Computed values

Within BLYP+U, Mg2Cr2O7 [C2/m, monoclinic] (spins 120° spiral) is found to have a maximum spin magnetic moment on a single atom of 1.405 Bohr magnetons and a ΔE relative to the FM-initialised state of 2.315 meV per Cr atom.
Nb7Mo [P4/mmm, tetragonal] (+1.5% biaxial strain in the (110) plane) was studied in GFN1-xTB (tight binding), where its mean atomic volume equals 18.9 Å³ per atom.
Na2ScAsSe2S2 [P2/m] (on the lattice of Na2ScSbSe2S2) was studied in r²SCAN, where its harmonic mean of the directional hole effective masses equals 0.409 m₀.
dirubidium uranium hexafluoride [P-62m, hexagonal] was studied in r²SCAN, where its elastic tensor component C44 equals 17.08 GPa, its maximum spin magnetic moment on a single atom equals 1.699 Bohr magnetons, its VRH Poisson's ratio equals 0.309, its polycrystalline longitudinal sound velocity equals 3.710 km/s, its transverse acoustic velocity v_T in polycrystalline form equals 1.952 km/s and its Debye temperature Θ_D from the average sound velocity equals 253.8 K.
MgPt2Ni [P4/mmm, tetragonal] (no spin) was studied in r²SCAN, where its mean atomic volume equals 14.0 Å³ per atom.
Hg3Cu7 [C2/m, monoclinic] (-1.5% uniaxial strain along [001]) was studied in r²SCAN, where its a-axis lattice constant equals 13.95 Å, its cell length b equals 3.987 Å, its c-axis length equals 5.322 Å, its calculated density equals 12.12 g/cm³, its mean nearest-neighbour (NN) spacing equals 2.602 Å and its d_min(Hg–first shell) equals 2.590 Å.
Ni7Pd2 [P-62m, hexagonal] was studied in GGA-PBEsol, where its net magnetic moment μ equals 0.60 Bohr magnetons per atom.
Ca2LaAgS4 [P2/m, monoclinic] was studied in GGA-PBEsol, where its ΔH_f equals -1.73 eV atom⁻¹.
Within DFT-LDA, Mn2FeGe [P4/mmm, tetragonal] is found to have a μ_orb of the most magnetic element of 0.038 Bohr magnetons.
Within r²SCAN, Cd3Be5S4Se4 [P3m1, trigonal] is found to have a calculated density of 4.363 g/cm³, a mean nearest-neighbour (NN) spacing of 2.258 Å, an a-axis lattice constant of 3.764 Å, a c-axis length of 25.64 Å and a Be-site bond length averaged over the 4 nearest neighbours of 2.245 Å.
HgCd5Se3Te3 [Pm, monoclinic] was studied in r²SCAN, where its calculated electronic band gap equals 0.34 eV.
Al5NAs2P2 [R3m, rhombohedral] was studied in r²SCAN, where its ΔH_f equals -0.62 eV atom⁻¹.
As measured, AgSbS2 (miargyrite, monoclinic, Cc) has a band gap of 1.72 eV (powder, diffuse reflectance spectroscopy). Within DFT-LDA, silver antimony disulfide [R-3m, rhombohedral] is found to have a calculated electronic band gap of 0.00 eV.
HfZr2S3Se3 [Cm, monoclinic] (+1.6% biaxial strain in the (001) plane, other dimensions held) was studied in HLE16, where its harmonic mean of the directional hole effective masses equals 1.052 m₀.
Within GGA-PBEsol, RbLiTeBr4Cl2 [C2, monoclinic] (on the lattice of CsLiTeBr4Cl2) is found to have an effective mass of electrons of 1.80 m₀.
Within r²SCAN, Mn3CoGa4 [P4/mmm, tetragonal] is found to have a D(E) averaged from about 0.2 eV below to about 0.2 eV above E_F of 0.420 states/eV per atom, a spin polarisation near the Fermi level of -15.01 % and a maximum spin magnetic moment on a single atom of 2.966 Bohr magnetons.
chromium ditelluride [Pnnm, orthorhombic] (+0.5% biaxial strain in the (001) plane) was studied in r²SCAN (remark: not the ground state), where its mean atomic volume equals 25.7 Å³ per atom.
IrHgS4 [P2/m] was studied in HSE (remark: doubtful: it includes the strain energy of another functional's geometry), where its ΔH_f equals -0.20 eV atom⁻¹.
As measured, MnCO3 (calcite, R-3c) has an ordered moment of 5 μB (for Mn). Within SCAN0, manganous carbonate [P2/c, monoclinic] (spins parallel) is found to have a maximum spin magnetic moment on a single atom of 4.632 Bohr magnetons.
MgAl2PbO6 [R3] (on the lattice of MgAl2GeO6) was studied in MACE-MPA-0 (machine-learned potential), where its Voigt–Reuss–Hill shear modulus equals 107.9 GPa, its isotropic Young's modulus in the Voigt–Reuss–Hill (VRH) scheme equals 284.9 GPa, its elastic tensor component C11 equals 464.0 GPa, its elastic tensor component C12 equals 244.9 GPa, its elastic tensor component C13 equals 174.5 GPa and its elastic tensor component C33 equals 324.7 GPa.
Within r²SCAN, Mo10Si6C [P-31m] is found to have a mean atomic volume of 13.8 Å³ per atom.
Within GGA-PBEsol, CsNaBi2Ti4O12 [Amm2, orthorhombic] (-1.5% biaxial strain in the (001) plane) is found to have a strain energy of 3.350 meV atom⁻¹ and an average in-plane stress (σ_xx + σ_yy)/2 (tensile > 0) of -2.573 GPa.
Within r²SCAN, Ti4N3 [I4/mmm] (at 10 GPa) is found to have a power reflection coefficient at 589 nm of 56.59 %, a n at 589 nm of 2.491, an optical constant k at λ = 589 nm of 3.281, a n at 193 nm of 2.062 and an optical constant k at λ = 193 nm of 1.712.
Within EAM (force field), FeCoPtNi [P2/m, monoclinic] (+1% biaxial strain in the (100) plane) is found to have a strain energy of 2.409 meV atom⁻¹ and an average in-plane stress (σ_xx + σ_yy)/2 (tensile > 0) of 3.236 GPa.
Within GGA-PBEsol, Zn6SnS3Se4 [Cm, monoclinic] is found to have a ΔH_f of -0.50 eV atom⁻¹.
Hf2Zr2NbS10 [P3m1] (at 0.5 GPa) was studied in r2SCAN+D3(BJ), where its D(E) averaged from about 0.4 eV below to about 0.4 eV above E_F equals 0.192 states/eV per atom.
Within r2SCAN+rVV10, BaPdPO6 [P312, trigonal] is found to have a mean atomic volume of 13.4 Å³ per atom.
Within PET-OMat-S (machine-learned potential), Mn2FeAl3 [P4/mmm, tetragonal] (+1% biaxial strain in the (001) plane) is found to have a strain energy of 0.565 meV atom⁻¹ and an average in-plane stress (σ_xx + σ_yy)/2 (tensile > 0) of 0.739 GPa.
In the lab, unstrained Pt0.5Ni0.5 (alloy, disordered fcc, Fm-3m) shows a band gap of 0 eV (a metal, no gap). NiPt [Amm2, orthorhombic] (+0.5% uniaxial strain along [001]) was studied in GGA-PBEsol, where its calculated electronic band gap equals 0.00 eV.
Within r²SCAN, Cs2Se5 [C2/m, monoclinic] is found to have a mean radius of the first coordination shell around the selenium site of 2.860 Å.
La2NiIn4Ge2 [I4/mmm, tetragonal] was studied in r²SCAN, where its ΔH_f equals -0.56 eV atom⁻¹.
Within GGA-PBEsol, Ba2Sc2Sn2O [I4/mmm, tetragonal] is found to have an elastic tensor component C44 of 19.47 GPa, a VRH Poisson's ratio of 0.224, a polycrystalline longitudinal sound velocity of 3.847 km/s, a transverse acoustic velocity v_T in polycrystalline form of 2.294 km/s and a Debye temperature Θ_D from the average sound velocity of 253.0 K.